Simulation summary

PBE run on hexagonal W2TaMoP4 (P-6m2, No. 187) finished: volume per atom = 14.9 Å^3/atom
PET-OMat-S (machine-learned potential) run on trigonal Ti4MoCAs4 (P3m1, No. 156) finished: B0 = 135 GPa
r2SCAN run on tetragonal LiBeP (P4/nmm, No. 129), +1.5% biaxial strain in the (001) plane, other dimensions held finished: computed min. direct gap = 1.984 eV
PBEsol run on CoF2, two-dimensional structure (remark: doubtful) finished: computed bandgap energy = 0.22 eV
MACE-MPA-0 (machine-learned potential) run on PbSnCl4 (R-3m), -2.4% biaxial strain in the (11-20) plane finished: volume per atom = 28.3 Å^3/atom
r2SCAN run on orthorhombic ordered ZnS0.25Se0.75 (Pmm2, No. 25), at 6 GPa finished: computed bandgap energy = 0.00 eV
WC run on cubic LaIn3 (Pm-3m, No. 221) finished: DOS near EF (about ±0.2 eV) = 0.524 states/eV per atom
optB88-vdW run on rock-salt NiO (remark: doubtful) finished: computed bandgap energy = 0.00 eV; vs lab value: band gap = 4.0 eV (rock-salt, approximate, gap for the d states)
PET-OMat-S (machine-learned potential) run on monoclinic CaTi2S4 (C2/m, No. 12) finished: energy difference ΔE with respect to the P2/m phase = 7.99 meV per atom
optB88-vdW run on monoclinic Ge2Ga2Te5 (Cm, No. 8) finished: DOS near EF (about ±0.2 eV) = 0.364 states/eV per atom
PBEsol run on rhombohedral HfMoCN (R3m, No. 160), on the lattice of TiMoCN finished: computed bandgap energy = 0.00 eV
HSE06@PBE run on trigonal Mg3Cd3S5Se (P3m1, No. 156), on the lattice of Mg3Zn3S5Se finished: computed bandgap energy = 2.32 eV
SevenNet-0 (machine-learned potential) run on Ti2N2O (Cmc21) finished: B0 = 43 GPa
rSCAN run on monoclinic Hf2ZrTiN4 (Cm, No. 8), +3% biaxial strain in the (010) plane finished: DOS near EF (about ±0.2 eV) = 0.348 states/eV per atom
PBEsol run on RuCoSi4 (R-3m), at 5 GPa finished: DOS near EF (about ±0.2 eV) = 0.349 states/eV per atom
PBEsol run on orthorhombic FeBiCl (Pmn21, No. 31) finished: unit-cell edge length a = 3.448 Å, lattice parameter b = 6.653 Å, length of lattice vector c = 5.595 Å, mass per unit volume = 7.771 g cm⁻³, mean nearest-neighbour distance = 2.473 Å
HSE06 run on HfSnS4, two-dimensional structure, on the lattice of HfSnSe4 finished: computed bandgap energy = 1.30 eV
SevenNet-0 (machine-learned potential) run on monoclinic LuGaO3 (Cm, No. 8) finished: B0 = 48 GPa
PBE run on Pb2TiNbO6 (P4/mmm) finished: unit-cell edge length a = 4.030 Å, length of lattice vector c = 8.057 Å, mass per unit volume = 8.262 g cm⁻³, mean nearest-neighbour distance = 2.157 Å, min. Ti–1NN distance = 2.002 Å, maximum distance from Ti to its first-shell neighbors = 2.015 Å
PET-OMAD-S (machine-learned potential) run on tetragonal ZrOS (P4/nmm), -2% uniaxial strain along [110] (remark: without LO-TO splitting) finished: highest Γ-point phonon frequency = 595 1/cm
PET-MAD-S 1.6 (machine-learned potential) run on rhombohedral ordered Ge0.2Si0.8 (R-3m, No. 166) finished: volume per atom = 20.6 Å^3/atom
SevenNet-l3i5 (machine-learned potential) run on Ga4AlN5 (I-4m2), -1.5% biaxial strain in the (100) plane finished: volume per atom = 11.3 Å^3/atom
HSE06 run on CuInP2Se6, two-dimensional structure finished: computed bandgap energy = 1.62 eV
LDA run on tetragonal TiO (P42/mmc, No. 131), at 10 GPa (remark: doubtful) finished: DOS near EF (about ±0.2 eV) = 0.582 states/eV per atom
PET-OMat-S (machine-learned potential) run on tetragonal Pt3Au5 (P4mm, No. 99) (remark: without LO-TO splitting) finished: highest Γ-point phonon frequency = 160 1/cm
r2SCAN run on monoclinic Sn4PbGeS6 (C2/m, No. 12) (remark: doubtful: the gap is so narrow that the bands may be crossed or inverted) finished: computed min. direct gap = 0.094 eV
r2SCAN+rVV10 run on trigonal GeSc4Te7 (P-3m1, No. 164) finished: lowest zone-centre optic mode frequency (negative when imaginary) = 16.07 1/cm
MACE-MPA-0 (machine-learned potential) run on cubic LaFeO3 (Pm-3m, No. 221), at 5 GPa finished: volume per atom = 12.0 Å^3/atom; vs lab value: LaFeO3 (Pnma) at ambient pressure: volume = 12.14 Å³/atom (275 K, diffraction)
mBJ run on m-Li2ZrO3 (remark: doubtful) finished: hole eff. mass (directional harmonic avg.) = 1.711 m0
LDA run on hexagonal MnS (P63/mmc, No. 194), at 7.5 GPa finished: DOS near EF (about ±0.2 eV) = 0.364 states/eV per atom, largest single-site spin moment (m_max) = 2.744 μ_B; vs lab value: MnS (α, Fm-3m) at ambient pressure: ordered moment = 5 μB (for Mn, low temperature, neutron diffraction)
PBE run on hexagonal Hf2NiZn3 (P63/mmc, No. 194) finished: magnetic moment per atom = 0.00 μB/atom
PBEsol run on tetragonal RbKMnF4 (I4mm, No. 107) finished: magnetic moment per atom = 0.71 μB/atom